First-principles data

In the lab, La3InN (Pm-3m) shows a volume of 26.96 Å³/atom (diffraction). PET-MAD-S 1.6 (machine-learned potential) gives antiperovskite La<sub>3</sub>InN [Pm-3m] a V/N of 27 Å3/atom.
DFT (PBEsol) gives CdAl2O4 [Fd-3m] (on the lattice of ZnAl2O4) a B<sub>0</sub> of 289 GPa.
DFT (PBE) predicts that cubic YSn<sub>3</sub> has a V/N of 26 Å3/atom.
r2SCAN meta-GGA gives intermetallic NiCuAl<sub>3</sub> [P3m1] a C<sub>33</sub> of 303.4 GPa, a C<sub>44</sub> of 92.17 GPa, a polarization-averaged intraband plasma energy of 5.647 eV, a Drude ħω_p (ab-plane component) of 5.939 eV, a c-axis unscreened plasma energy of 5.014 eV and a direction-averaged resistivity scaling figure of merit (ρ<sub>0λ</sub>) of 14.84 10⁻¹⁶ Ω m².
PET-MAD-S 1.6 (machine-learned potential) gives GaAl<sub>2</sub>AsSb<sub>2</sub> [Cm] a Voigt–Reuss–Hill shear modulus of 31.98 GPa, a modulus of elasticity (Hill average) of 80.43 GPa, a polycrystalline Poisson's ratio ν (Hill average) of 0.257, a calculated Vickers hardness (empirical relation) of 4.830 GPa, a speed of sound (longitudinal, polycrystalline) of 4.648 km s⁻¹ and a transverse elastic wave velocity in the polycrystal of 2.657 km s⁻¹.
DFT (PBEsol) predicts that cristobalite-type BAsO<sub>4</sub> [I-4] has a C<sub>33</sub> of 106.2 GPa, a C<sub>44</sub> of 49.09 GPa, a polycrystalline Poisson's ratio ν (Hill average) of 0.189, a speed of sound (longitudinal, polycrystalline) of 5.470 km s⁻¹, a transverse elastic wave velocity in the polycrystal of 3.388 km s⁻¹ and a Debye temperature from elastic constants of 491.2 K.
PET-OMat-S (machine-learned potential) gives Ti<sub>3</sub>CN<sub>2</sub> [I4/mmm] a V/N of 10 Å3/atom.
HSE06@PBE gives cubic perovskite CsHgF<sub>3</sub> (at 10 GPa) a theoretical E<sub>g</sub> (direct) of 5.702 eV.
As measured, BN (F-43m) has a Poisson's ratio of 0.12 (single crystal, dense-aggregate value from single-crystal elastic constants). As measured, BN (wurtzite, P63mc) at ambient pressure has a longitudinal speed of sound of 16 km/s (orientational average, inelastic X-ray scattering) and a transverse speed of sound of 11.45 km/s (orientational average, inelastic X-ray scattering). DFT (PBEsol) gives w-BN (at 2.5 GPa) a C<sub>13</sub> of 65.60 GPa, a C<sub>33</sub> of 1068 GPa, a C<sub>44</sub> of 335.8 GPa, a polycrystalline Poisson's ratio ν (Hill average) of 0.126, a speed of sound (longitudinal, polycrystalline) of 16.15 km s⁻¹ and a transverse elastic wave velocity in the polycrystal of 10.56 km s⁻¹.
DFT (PBEsol) predicts that LiF [Fm-3m] (at 12 GPa) (remark: doubtful) has an orientationally averaged effective hole mass (harmonic average) of 2.200 mₑ.
DFT (PBEsol) predicts that HfNiGe [F-43m] has a C<sub>44</sub> of 93.89 GPa, a polycrystalline Poisson's ratio ν (Hill average) of 0.261, a speed of sound (longitudinal, polycrystalline) of 5.140 km s⁻¹, a transverse elastic wave velocity in the polycrystal of 2.925 km s⁻¹ and a Debye temperature from elastic constants of 383.1 K.
DFT (PBEsol) gives ZrHfCN [P4/mmm] (remark: without LO-TO splitting) a top zone-centre optical mode of 549 cm^-1.
DFT (PBEsol) predicts that Ru2RhNi [P3m1] has a wavenumber of the lowest-lying optical phonon at the Brillouin zone centre (negative if imaginary) of 119.0 cm^-1, a phonon-limited basal-plane resistivity at room temperature of 11.25 μΩ-cm, a c-axis electron-phonon resistivity at room temperature of 13.92 μΩ-cm, an electron-phonon mass enhancement parameter λ of 0.448 and an electron mean free path at room temperature of 5.296 nm.
HSE06 hybrid DFT gives GeSi<sub>3</sub> [P3m1] (-1.6% biaxial strain in the (0001) plane) a theoretical E<sub>g</sub> (direct) of 1.726 eV.
WC predicts that CuTiS<sub>2</sub> (copper titanium sulfide) [P-3m1] has a density of electronic states g(E) within roughly 0.2 eV on either side of the Fermi level of 0.606 states/eV per atom and a mean magnitude of the group velocity on the Fermi surface of 3.473 10⁵ m/s.
PBEsol on HSE06 bands + spin-orbit coupling gives alpha-MgH<sub>2</sub> (-0.5% uniaxial strain along [110]) a direction-averaged μ<sub>e</sub> at room temperature of 220.2 cm²/(V s), a μ<sub>n</sub> (∥ stress, 300 K) of 173.1 cm²/(V s) and an average electron mobility perpendicular to the stress at room temperature of 243.7 cm²/(V s).